Simulation summary

Formula  Space group  Functional  Remark  Calculated minimum direct energy gap [eV]  measured
GeBiSb3Se7  P3m1  GGA-PBE  -  0.150  -
GeS (germanium(II) sulfide)  Fm-3m  rVV10  doubtful: the gap is so narrow that the bands may be crossed or inverted  0.124  GeS (Pnma): smallest direct gap 1.6 eV (single crystal, room-temperature absorption)